Calculated properties

compound, space group, theory, average volume per atom [Å3/atom], experiment
barium hafnium oxide Ba₂HfO₄, I4/mmm, r²SCAN, 16.7, -
scandium iridium silicide Sc₄Ir₇Si₆, Im3̄m, r²SCAN, 15.2, -
KY3Zn4Te2, R3m, r²SCAN, 26.4, -
LiBF₄, C222₁, r²SCAN, 12.9, "LiBF4 (P3121): volume = 12.67 Å³/atom (200 K, diffraction)"
intermetallic Na₂MgIn₄, I4/mmm, r²SCAN, 25.0, -
MgGe₂O₄, P2/m, r²SCAN, 12.9, -
NbO₂Br, Cmcm, r²SCAN, 20.0, -
KAlPo₂, I4/mcm, r2SCAN+rVV10, 34.1, -
chromium manganese nickel silicide CrMn₁₂Ni₃Si₂₆, P1, r²SCAN, 12.0, -
TlIn(BO₃)₂, R3̄, HSE06, 10.9, -
RbTaO₂(OH)₂, P31m, PBE0, 12.3, -
scandium zirconium sulfide Sc₃Zr₂S₄, P3̄m1, r²SCAN, 18.6, -
YThTe₄Cl, I4mm, r2SCAN+rVV10, 29.4, -
ZrTiGe2, Cmcm, r²SCAN, 18.4, -
intermetallic LiNiGa₂, Fm3̄m, GGA-PBE, 13.0, -
NH₄InBr₂, P4̄2m, r2SCAN+rVV10, 15.6, -
CsAl3, I-4m2, r²SCAN, 28.0, -
NaAsF₆, P312, r²SCAN, 13.3, -
Be(CN)₂, P4̄3m, r²SCAN, 15.2, -
intermetallic KPb₂, Imma, r²SCAN, 36.1, KPb2 (P63/mmc): volume = 34.44 Å³/atom (diffraction)
KCu2S4, P-4m2, r²SCAN, 25.1, -
layered perovskite K₂ZnF₄, -, rev-vdW-DF2, 15.6, volume = 15.42 Å³/atom (diffraction)
thallium copper zirconium telluride TlCuZrTe₃, P2₁/m, r²SCAN, 29.9, -
intermetallic CaAuSn, F4̄3m, r²SCAN, 26.0, CaAuSn (Pnma): volume = 23.54 Å³/atom (diffraction)
LiIrBeAl, F-43m, r²SCAN, 12.1, -
La2CF, P-3m1, GGA-PBEsol, 21.4, -
sodium strontium platinum hydride NaSrPtH₆, F4̄3m, GGA-PBEsol, 11.3, -
intermetallic Li₄PdHg₂Cd, R3̄m, r²SCAN, 16.2, -
yttrium cobalt rhodium boride Y₂CoRhB₄, Pmn2₁, r²SCAN, 12.0, -
potassium palladium hydride K₂PdH₅, P4/mmm, r²SCAN, 15.7, -
intermetallic Zr₃Ti₃PtBi₂, P6̄2m, GGA-PBEsol, 20.2, -
lithium bismuth titanium oxide LiBiTi₂O₆, R3, HSE06, 11.4, -